r2SCAN predicts that MgGe(BO3)2 in R-3, No. 148 has a K_0 of 168 GPa.

r²SCAN+rVV10 gives MgAlO(PO4) in P21/c, No. 14 a frequency of the softest optical mode at the Brillouin-zone center of 82 cm-1 and a maximum phonon frequency ω_max at Γ (with NAC) of 1222 cm-1.

r²SCAN+rVV10 gives CdZn2O3 in Imm2, No. 44 a density of 6.21 g/cm3, a decomposition energy ΔE_d (compound minus competing phases) of 57 meV/atom and a cohesive energy (E_coh) of 3.70 eV atom⁻¹.

r2SCAN gives Na3PdIn3O8 in R-3m, No. 166 an average volume per atom of 12.8 Å3/atom.

r²SCAN+U predicts that Nb3MoO6 in P1, No. 1 has a density of 6.72 g/cm3, a decomposition energy ΔE_d (compound minus competing phases) of 270 meV/atom and a Fermi-level density of states of 0.05 per eV per atom.

a Pourbaix diagram (r²SCAN, with tabulated energies of ions and oxides) predicts that Ti5AlSb2 in I4/mcm, No. 140 (pH: 7) has a Pourbaix decomposition energy at pH 7 and 0 V of 2.69 eV atom⁻¹, a dissolved plus gaseous atom fraction on an O- and H-free basis (pH = 7, E = 0 V) of 0.00 % and a PBR based on oxygen-containing solid products (pH 7, 0 V) of 1.4.

r²SCAN, under hydrostatic pressure gives full-Heusler Co2MnAl a bulk modulus K under hydrostatic loading of 195 GPa.

r2SCAN predicts that HoMgNi2As2 in P-3m1, No. 164 has a K_0 of 104 GPa.

r2SCAN predicts that the (111) facet of MnB (manganese monoboride) in Cmcm, No. 63 has a WF of 4.84 eV.

As measured, Cu2ZnSiTe4 (stannite, I-42m) has a band gap of 1.47 eV (300 K, direct). As measured, Cu2ZnSiTe4 (tetragonal, I-42m) has a band gap of 1.47 eV. HSE06 gives Cu2ZnSiTe4 in I-4, No. 82 a theoretical E_g (direct) of 1.45 eV and a theoretical band gap with SOC of 1.04 eV.

r²SCAN+rVV10 predicts that Sb2TeS2 in C2/m, No. 12 has a total magnetic moment per atom of 0.00 μB/atom.

r²SCAN, from the elastic constants gives GeSi7 in P-43m a longitudinal sound velocity v_l (polycrystalline average) of 8.20 km s⁻¹, a S-wave velocity V_S of the polycrystalline aggregate of 4.96 km s⁻¹ and a θ_D from the elastic constants C_ij of 595 K.

r2SCAN gives Tm2Mn12InSn11 in P-6m2, No. 187 an average volume per atom of 19.5 Å3/atom.

r2SCAN gives Th2SnN2 in I4/mmm a density of 8.62 g/cm3, a decomposition energy ΔE_d (compound minus competing phases) of 7 meV/atom, a cohesive energy (E_coh) of 6.49 eV atom⁻¹ and a Fermi-level density of states of 0.50 per eV per atom.

Measurements on Hf2InC (P63/mmc) find a density of 11.57 g/cm³ (theoretical density from lattice parameters). r2SCAN predicts that hafnium indium carbide MAX phase has a density of 11.42 g/cm3, a cohesive energy (E_coh) of 6.50 eV atom⁻¹ and a Fermi-level density of states of 0.232 per eV per atom.

As measured, TaSi2 (P6422) has a formation enthalpy of -27.9 kcal/mol, or -0.403 eV/atom (298 K). the RPA on formation and cohesion (on r²SCAN's orbitals) predicts that C40 TaSi2 in P6422 has a cohesive energy E_coh from ACFDT-RPA of 6.10 eV atom⁻¹ and an energy of formation from the elements within the RPA of -0.44 eV atom⁻¹.